Calculated properties

Task: estimate the r²SCAN result for Mg$_{4}$CuGa (I422) (at 4 GPa).
Answer: lattice parameter a 6.446 angstrom, unit cell dimension c 5.104 angstrom, calculated density 3.609 g/cc, average distance from each atom to its closest neighbor 2.671 angstrom, minimum first-shell distance around Ga 2.552 angstrom and longest Ga bond length in the first coordination shell 2.731 angstrom

Q: What does MN15-L give for 2H delafossite YCuO$_{2}$ (remark: doubtful)?
A: The harmonic mean of the directional hole effective masses is 3.994 mₑ.

Q: What does r2SCAN+rVV10 give for BaCr$_{2}$O$_{5}$ (Pmmn) (+4.5% [001] uniaxial strain, lateral dimensions fixed) (remark: doubtful: the result may have an error that comes from the set-up or the analysis)?
A: The max. atomic spin moment m$_{s}$ is 1.599 Bohr magnetons.

Task: estimate the HSE result for LiAgAl$_{2}$Sn$_{2}$Se$_{8}$ (Imm2) (uniaxial strain ∥ [001]: +1%).
Answer: calculated minimum direct band gap 0.895 eV and median ħω of optical transitions 5.350 eV

Task: estimate the GGA-PBEsol result for NbRu$_{2}$Al (P4/mmm) (biaxial ε$_{∥}$ = -0.5%, (100) plane).
Answer: V/N 14.3 Å3/atom
In the lab, unstrained NbRu2Al (Fm-3m) shows a volume of 14.43 Å³/atom (diffraction).

Task: estimate the GGA-PBEsol result for Cs$_{2}$Te$_{5}$ (C2/m).
Answer: heat of formation -0.55 eV per atom

Task: estimate the GGA-PBEsol result for EuCo$_{4}$P$_{3}$ (P4/mmm) (cell parameters taken from EuCu$_{4}$P$_{3}$).
Answer: K$_{0}$ 69 GPa

Q: What does r²SCAN give for Mn$_{5}$PdCo$_{6}$ (Cmmm)?
A: The magnetic moment per atom is 2.25 μB per atom.

Task: estimate the rVV10 result for C11H17NO3 (P1) (-0.75% uniaxial strain along [001]) (remark: doubtful).
Answer: m$_{e}$* 5.03 mₑ

Q: What does GGA-PBEsol give for Sc$_{2}$ZrCo$_{3}$ (P4/mmm) (remark: doubtful)?
A: The magnetic moment per atom is 0.11 μB per atom.

Q: What does MS0 give for Ni2AgSb (P4/mmm)?
A: The calculated bandgap energy is 0.00 eV.

Q: What does HSE give for NbMnRhAl (F$\bar{4}$3m)?
A: The V/N is 13.8 Å3/atom.